CdZnI4 in #115, neutral I vacancy (next to 2 Zn), 24-atom supercell, elemental reference states by r2SCAN+D3(BJ) → E_form 3.37 eV
Te (tellurium) in #19, (010) surface plane, d_slab = 17.0 Å by HSE06 → calculated VBM–CBM gap 0.66 eV; vs experiment: bulk Te (P3121): band gap 0.34 eV (300 K)
Ba2Sr2Ga12AlIn3 in I4mm by r²SCAN → formation enthalpy -0.44 eV atom⁻¹
Hf2ZrS4Se2 in #5 by rVV10 → minimum optical phonon frequency ω_min at the Γ point (imaginary modes negative) 51.87 1/cm
YWN3 in Pmc21, (010) surface, 5.9 Å film by HSE06 → calculated direct gap E_g,dir 3.106 eV
HfTiN2 in R-3m, (11-20) surface, 9.3 Å film by HSE06 → near-Fermi-level density of states (DOS, window half-width ≈ 0.2 eV) 0.311 states/eV per atom
SrY4Rh5 in #123 by PBEsol → elastic stiffness constant C44 34.19 GPa, ν (Hill average) 0.355, polycrystalline longitudinal elastic wave velocity v_l 4.268 km/s, transverse sound velocity v_t of the polycrystalline aggregate 2.024 km/s, Debye temperature from elastic constants 249.9 K
(100) RuCo2Ni3Al6 surface in #10, d_slab = 18.1 Å by PBEsol → calculated VBM–CBM gap 0.00 eV
(100) FrAgF5 surface in #12, d_slab = 13.3 Å by r2SCAN+rVV10+SOC → electron work function 8.65 eV
Ca2LaAgF8 in I4/mmm, Y substituting for Ca, 1 in 4 by MACE-MPA-0 (machine-learned potential) → substitutional energy 0.23 eV
AuSbTe in C2/c, (110) surface, 8.4 Å film by PBEsol → calculated direct gap E_g,dir 0.579 eV
RbCdSbBr5Cl in #1 by PET-OMat-S (machine-learned potential) → formation enthalpy -1.17 eV atom⁻¹
YRhAl4Ge2 in #166 by r²SCAN → formation enthalpy -0.67 eV atom⁻¹
MgSc5Pt4 in #123 by HSE12s (remark: doubtful) → near-Fermi-level density of states (DOS, window half-width ≈ 0.2 eV) 0.505 states/eV per atom
NiAs-type AlP in P63/mmc, (11-20) surface, 5.4 Å film by r2SCAN+D4 → calculated VBM–CBM gap 0.00 eV; vs experiment: bulk AlP (F-43m): band gap 2.45 eV (300 K, indirect absorption edge)
Cd3STe2 in #1, Sb-on-Te substitution (site 2 of 4), 1-in-8 replacement by PBEsol → substitutional energy 1.45 eV